Calculated properties

| crystal | space group | system | theory | remark | highest phonon wavenumber at q = 0 (without LO–TO splitting) [1/cm] | experiment |
|---|---|---|---|---|---|---|
| SnGe5P6 | Cm, No. 8 | at 6 gigapascals | r2SCAN+D3(BJ) | without LO-TO splitting | 406 | - |
| ZrSi2O6 | P-31m, No. 162 | - | PET-MAD-S 1.6 (machine-learned potential) | without LO-TO splitting | 830 | - |
| ordered In0.5Al0.5S | C2/m, No. 12 | - | PET-OMAD-S (machine-learned potential) | without LO-TO splitting | 513 | - |
| CuGeP2 | I-42d, No. 122 | - | HSE | without LO-TO splitting | 368 | - |
| YHfNO2 | I212121, No. 24 | - | MACE-MPA-0 (machine-learned potential) | without LO-TO splitting | 810 | - |
| tetradymite-type Bi2Te2Se | - | shear strain of +1.8% between the [11-20] and [1-100] directions | rev-vdW-DF2 | without LO-TO splitting | 145 | unstrained Bi2Te2Se (ordered tetradymite, quintuple layers Te-Bi-Se-Bi-Te, R-3m): highest zone-centre phonon = 154.6 cm⁻¹ (single crystal, 10 K, Raman scattering) |
| CdSnF6 | P312, No. 149 | - | r²SCAN | without LO-TO splitting | 599 | - |
| A15 iron | Pm-3n, No. 223 | - | r²SCAN | without LO-TO splitting | 385 | - |
| InNbO4 | P2/c | at 4 GPa | r²SCAN | without LO-TO splitting | 826 | InNbO4 (P2/c) at ambient pressure: highest zone-centre phonon = 817 cm⁻¹ (powder, Raman spectroscopy) |
| CaCu4Sn | F-43m, No. 216 | - | GGA-PBEsol | without LO-TO splitting | 266 | - |
| anti-CdI2-type Ti2O | P-3m1 | -1% uniaxial strain along [1-100] | GGA-PBEsol | without LO-TO splitting | 508 | - |
| ordered FrMnBr0.5Cl2.5 | Amm2, No. 38 | - | r²SCAN | not the ground state; without LO-TO splitting | 269 | - |
| ScTiPtGa | P4mm | - | GGA-PBEsol | without LO-TO splitting | 257 | - |
| LaRhAs | I41md, No. 109 | - | PET-OMat-S (machine-learned potential) | without LO-TO splitting | 233 | - |
| Li2CdI4 | P-42m | - | PET-OMat-S (machine-learned potential) | without LO-TO splitting | 280 | - |
| Sc2GeSe | R-3m | +1.12% shear strain between [0001] and [1-100] | r²SCAN | without LO-TO splitting | 262 | - |